Calculated properties

[DFT (PBE)] InGaSbP [#160]: calculated band-gap energy = 0.00 eV
[mBJ] LaLuAl2O6 [#164]: calculated band-gap energy = 4.54 eV
[DFT (PBE)] antifluorite lithium selenide: calculated band-gap energy = 2.95 eV
[DFT (PBE)] Li2TaNbO6 [#148]: calculated band-gap energy = 2.88 eV
[DFT (LDA)] Ca3CTe [#221]: calculated band-gap energy = 0.00 eV
[HSE06@PBE] Ga8PAs6Sb [#25], +2% biaxial strain parallel to (001), zero out-of-plane strain: calculated band-gap energy = 0.77 eV
[DFT (PBEsol)] D03 Fe3Ga [#225], ferromagnetic: calculated band-gap energy = 0.00 eV
[PBEsol+D3(BJ)+SOC] InS (indium monosulfide), two-dimensional crystal: calculated band-gap energy = 2.00 eV
[LDA (VWN)] TaWMo2Si8 [Pmmm], +1.5% biaxial strain in the (100) plane: calculated band-gap energy = 0.00 eV
[PBE+D4] GaAl2PAs2 [#44]: calculated band-gap energy = 1.48 eV
[HSE06+D3(BJ)-ATM] HgZn3S3Te [#8], ε_[001] = +0.75%, uniaxial: calculated band-gap energy = 0.89 eV
[DFT (PBE)] fluorite TiO2 [Fm-3m]: calculated band-gap energy = 1.15 eV [measured: TiO2 (phase not stated): band gap 3.0 eV (298 K)]
[DFT (LDA)] zinc-blende ZnS [#216], +2.4% biaxial strain parallel to (001), zero out-of-plane strain: calculated band-gap energy = 1.86 eV [measured: unstrained ZnS (β, F-43m): band gap 3.6 eV (0 K)]
[PBE0@PBE] Ge3Sn3N8 [#166]: calculated band-gap energy = 2.30 eV
[hybrid DFT (HSE06)] AgCuS (silver copper sulfide) [#63] (remark: doubtful: the step to a band edge, which was taken from another method's bands, may not hold here): calculated band-gap energy = 0.98 eV [measured: AgCuS (room-temperature orthorhombic (beta), Cmc21): band gap 0.9 eV (optical diffuse reflectance)]
[GW (G0W0 from PBEsol)] Zn2SSe [P-4m2]: calculated band-gap energy = 2.39 eV
[DFT (r2SCAN)] D023 hafnium trialuminide [#139], (110) biaxial strain, ε = +3%: calculated band-gap energy = 0.00 eV [measured: unstrained HfAl3 (I4/mmm): band gap 0 eV (metallic, no gap)]
[DFT (LDA)] Sr2PdMgO4 [#123]: calculated band-gap energy = 0.00 eV
[WC] Sn3SiO8 [#10]: calculated band-gap energy = 1.38 eV
[PBE0@PBE] Ge2Y2Te5 [P-3m1], -1.5% uniaxial strain along [1-100]: calculated band-gap energy = 1.85 eV
[DFT (PBE)] HfZrGe4Si2O16 [C2/m], -2.25% biaxial strain in the (001) plane: calculated band-gap energy = 1.95 eV
[DFT (LDA)] RbF (rubidium fluoride) [#194]: calculated band-gap energy = 4.92 eV [measured: RbF (Fm-3m): band gap 10.0 eV (approximate value)]
[WC+U] MnSe (manganese selenide) [#166]: calculated band-gap energy = 1.49 eV [measured: MnSe (NaCl type, Fm-3m): band gap 2.5 eV]
[DFT (r2SCAN)] RuFe6 [#12], ε_[010] = +3%, uniaxial: calculated band-gap energy = 0.00 eV
[DFT (PBEsol)] safflorite (cobalt diarsenide) [#58], ε_[100] = +1%, uniaxial: calculated band-gap energy = 0.00 eV [measured: unstrained CoAs2 (P21/c): band gap 0.35 eV (thermal gap, approximate)]
[optB88-vdW] HfTa3Si8 [#38]: calculated band-gap energy = 0.00 eV
[DFT (PBEsol)] Cr2MnPt3Ni2 [#65] (remark: not the ground state): calculated band-gap energy = 0.00 eV
[DFT (r2SCAN)] GeSc2Se2Te2 [#44], at 2 gigapascals: calculated band-gap energy = 0.22 eV
[mBJ] cubic zirconia [#225]: calculated band-gap energy = 4.43 eV [measured: band gap 5.8 eV (cubic fluorite, indirect)]
[DFT (PBEsol)] Cd4S3Se [Pm]: calculated band-gap energy = 0.85 eV
[HSE06@PBE] HfSnO4 [#13], (010) biaxial strain, ε = -2.4%: calculated band-gap energy = 5.02 eV
[DFT (PBE)] RuNi2Ge [#225]: calculated band-gap energy = 0.00 eV